Computed values

Compound & Symmetry & System & Theory & Remark & Result & measured \\
\hline
hexagonal GST-147 & - & neutral Sb antisite on the Te site (site 2 of 4), pure-element reservoirs, 36-atom supercell & optB88-vdW & doubtful: it includes the strain energy of another functional's geometry & formation energy 0.39 eV & - \\
monoclinic ordered In$_{0.5}$Ga$_{0.5}$Se & Cm & ultrathin sheet, 2 monolayers & PBE+D3(BJ) & - & mean nearest-neighbour distance 2.515 angstrom; vertical height h between the lowest and highest atoms 13.29 angstrom; average interlayer distance d 8.165 angstrom & - \\
rhombohedral GaBNSb & R3m & - & PBEsol & - & lattice constant a 3.465 angstrom; lattice constant c 17.35 angstrom; density ρ 5.972 g cm⁻³; mean nearest-neighbour distance 1.849 angstrom; shortest interatomic distance 1.538 angstrom & - \\
ZrTa5C6 & P-3m1 & neutral Ta vacancy (site 1 of 3), 36-atom cell, from the pure elements & r2SCAN & doubtful & formation energy 5.32 eV & - \\
(110) orthorhombic LaBi$_{2}$ surface & Cmce & t$_{film}$ = 6.9 Å & vdW-DF-cx & doubtful: it includes the strain energy of another functional's geometry & surface energy per unit area 0.83 J/m² & - \\
hexagonal ordered W$_{0.75}$Mo$_{0.25}$S$_{2}$ & P$\bar{6}$m2 & neutral missing S atom (site 2 of 4), calculated in a cell of 48 atoms & r²SCAN+D3(BJ) & - & mean outward NN displacement Δr around the defect -0.046 angstrom; largest displacement of a host atom 0.050 angstrom & - \\
(001) orthorhombic gallium dichloride surface & Pnna & t$_{film}$ = 14.2 Å & PBEsol & - & ionization potential (IP) 7.00 eV & - \\
orthorhombic Mo$_{2}$WO$_{9}$ & Cmmm & - & r2SCAN & - & compression modulus 182 GPa & - \\
trigonal SnSi$_{5}$Ge$_{6}$ & P3m1 & Ga-on-Si substitution (site 3 of 5), 1 out of 15 & PBE & - & lattice constant a 4.031 angstrom; lattice constant c 19.89 angstrom; average of the 4 shortest interatomic distances from the doping site 2.471 angstrom; per-atom volume change ΔV/V$_{0}$ 0.224 % & - \\
tetragonal Ni$_{2}$MnFe & P4/mmm & - & MEAM (force field) & doubtful: it relaxed to a cell whose proportions differ from the given one's by over 8% & c$_{44}$ 73.41 GPa; Poisson's ratio from the Hill-averaged bulk and shear moduli 0.327; longitudinal wave velocity of the polycrystalline aggregate 5.622 km/s; S-wave velocity of the polycrystalline material 2.853 km/s; Debye temperature from elastic constants 420.6 K & - \\
Sn3S4Se2 & Cm & sheet, 2 layers & PBE+D3(BJ) & - & calculated lowest direct band-gap energy E$_{dir}$ 0.908 eV & - \\
In$_{2}$GaSb$_{3}$Te$_{9}$ & - & ultrathin sheet & PBEsol & doubtful: the cell and its end members may not have kept one structure & mixing energy relative to isostructural InSbTe$_{3}$ and GaSbTe$_{3}$ sheets 0.548 meV atom⁻¹ & - \\
W4Se5Te3 & Pm & Fe substituting for W (site 2 of 4), 1 in 8 & rVV10 & - & substitution energy E$_{sub}$ 1.42 eV & - \\
(100) monoclinic BiAlO$_{3}$ surface & C2/m & t$_{film}$ = 11.8 Å & PW91 & - & calculated lowest direct band-gap energy E$_{dir}$ 2.587 eV & - \\
trigonal HfSSe & P3m1 & ultrathin sheet, 4 monolayers & LDA & doubtful & electron affinity χ 5.39 eV & - \\
orthorhombic Pt$_{3}$GeSi & Cmcm & Sb-on-Ge substitution, 1 out of 6 & PET-OMat-S (machine-learned potential) & - & substitution energy E$_{sub}$ 0.59 eV & - \\
tetragonal tungsten disilicide & I4/mmm & neutral missing W atom, silicon-rich, 27 atoms/cell & PET-MAD-S 1.6 (machine-learned potential) & - & formation energy 2.66 eV & - \\
Hf3Zr2N5 & C2/m & neutral N vacancy (next to 2 Hf and 4 Zr), 30-atom cell & PBEsol & - & electronic DOS in a window of about ±0.4 eV centered on the Fermi energy 0.330 states/eV per atom & - \\
monoclinic Ba$_{2}$Bi$_{2}$O$_{2}$Se$_{3}$ & C2/m & - & SevenNet-l3i5 (machine-learned potential) & - & compression modulus 29 GPa & - \\
LiCu2Sn & P63/mmc & (10-10) surface, 7.3 Å film & PET-MAD-S 1.6 (machine-learned potential) & - & surface energy per unit area 1.51 J/m² & - \\
monoclinic ordered Ga$_{0.5}$Al$_{1.5}$O$_{3}$ & Cm & neutral missing Al atom (site 3 of 3), calculated in a cell of 30 atoms & PBE & - & mean outward NN displacement Δr around the defect 0.243 angstrom; largest displacement of a host atom 0.400 angstrom & - \\
cubic Si$_{4}$Ge$_{3}$C & P$\bar{4}$3m & - & PBE & - & compression modulus 92 GPa & - \\
monoclinic ordered CdBiS$_{2}$I$_{0.5}$Br$_{0.5}$ & Cm & - & PBEsol & - & calculated energy band gap 1.67 eV & - \\
(001) orthorhombic platinum silicide surface & Pnma & t$_{film}$ = 11.9 Å & PBEsol & - & mean nearest-neighbour distance 2.405 angstrom; film thickness t from the outermost nuclear positions 10.85 angstrom; shortest interatomic distance 2.367 angstrom & - \\
(11$\bar{2}$0) trigonal calcium zirconate surface & P3m1 & t$_{film}$ = 5.3 Å & LDA & - & calculated lowest direct band-gap energy E$_{dir}$ 3.656 eV & - \\
(11$\bar{2}$0) trigonal InAl$_{2}$P$_{3}$ surface & P3m1 & t$_{film}$ = 7.9 Å & HSE06@PBE & - & ionization potential (IP) 6.04 eV & - \\
orthorhombic AuPb$_{4}$ & Ccce & - & SevenNet-l3i5 (machine-learned potential) & - & formation energy per atom -0.06 eV/atom & - \\
tetragonal Ti$_{2}$CTe$_{2}$ & I4/mmm & ultrathin sheet, 3 monolayers & rev-vdW-DF2 & - & E$_{vac}$ − E$_{F}$ 4.74 eV & - \\
MoSTe & - & ultrathin sheet & r2SCAN & doubtful: it includes the strain energy of another functional's geometry & formation energy per atom -0.60 eV/atom & - \\
monoclinic ordered Mg$_{0.5}$Cd$_{0.25}$Zn$_{0.25}$O & C2/m & - & PBEsol & - & average electronic part of the relative permittivity 4.369; directionally averaged long-wavelength refractive index 2.090 & - \\
LuScP2 & P4/mmm & (110) surface, 10.9 Å film & LAK & doubtful: it includes the strain energy of another functional's geometry & surface energy per unit area 0.74 J/m² & - \\
cubic cadmium oxide & F$\bar{4}$3m & - & SevenNet-l3i5 (machine-learned potential) & - & volume per atom 17.1 Å³/atom & CdO (Fm-3m): volume = 12.94 Å³/atom (diffraction) \\